Computed values

## NdZnAsO (P6₃mc)
DFT (r2SCAN) results
enthalpy of formation: -1.9 eV per atom

## Sr₆Nb₇O₂₁ (R-3)
DFT (r2SCAN) results
enthalpy of formation: -3.1 eV per atom

## Mg₁₃BeSn₁₃SiP₂₈ (C2)
r2SCANh results
enthalpy of formation: -0.4 eV per atom

## Li₂FeAlO₄ (Pc)
r2SCAN+U results
enthalpy of formation: -2.5 eV per atom

## Hf₁₆AgC₁₂S₈ (R-3m)
DFT (r2SCAN) results
enthalpy of formation: -1.2 eV per atom

## hexagonal SrNiO3 (P63/mmc)
r2SCAN+rVV10 results
enthalpy of formation: -2.0 eV per atom

## Sr₁₆Co₇PdMo₈O₄₈ (P-1)
r2SCAN+U results
enthalpy of formation: -2.5 eV per atom

## ordered In₀.₂Al₀.₈N (I-4)
DFT (r2SCAN) results
enthalpy of formation: -1.3 eV per atom

## Ag₂Pd₂O₇ (Fd-3m)
DFT (r2SCAN) results
enthalpy of formation: -0.2 eV per atom

## LiMg₂Ni₃ (P6₃/mmc)
DFT (r2SCAN) results
enthalpy of formation: -0.1 eV per atom

## CaCdSn₂As₄ (I-4)
r2SCANh results
enthalpy of formation: -0.4 eV per atom

## TaMo₃Se₂S₆ (Pmm2)
r2SCAN+rVV10 results
enthalpy of formation: -1.0 eV per atom

## Zn10Sn3O13 (P-3m1)
DFT (r2SCAN) results
enthalpy of formation: -1.5 eV per atom

## Mn₂AlSiAs₄ (I-4)
DFT (r2SCAN) results
enthalpy of formation: -0.3 eV per atom

## RaPb₂TeSe₂ (P-3m1)
DFT (r2SCAN) results
enthalpy of formation: -1.1 eV per atom

## LiLa₇Ni₈O₁₆(O₂)₈ (P1)
hybrid DFT (HSE06) results
enthalpy of formation: -1.6 eV per atom

## Ti₂TaPtC₂Bi (P2/m)
DFT (r2SCAN) results
enthalpy of formation: -0.7 eV per atom

## TiO₂ (Imma)
r2SCAN+U results
enthalpy of formation: -3.2 eV per atom
measured: TiO2 (P42/mnm): formation enthalpy -943.9 kJ/mol (298 K, CODATA review of thermochemical data)

## Cu₃Hg₃Be₃Al₂BTe₁₂ (I-4)
DFT (r2SCAN) results
enthalpy of formation: -0.2 eV per atom

## Ca₄GeI₄ (C2/m)
r2SCAN+rVV10 results
enthalpy of formation: -1.5 eV per atom

## V₁₂O₂₉ (P1)
DFT (r2SCAN) results
enthalpy of formation: -2.5 eV per atom

## FeB (R-3m)
DFT (r2SCAN) results
enthalpy of formation: -0.1 eV per atom
measured: FeB (Pnma): formation enthalpy -17 kcal/mol (298 K)

## Si₅O₄N₄ (Pmc2₁)
DFT (PBEsol) results
enthalpy of formation: -2.0 eV per atom

## BaCu₂Te₂ (Pnma)
r2SCAN+rVV10 results
enthalpy of formation: -0.9 eV per atom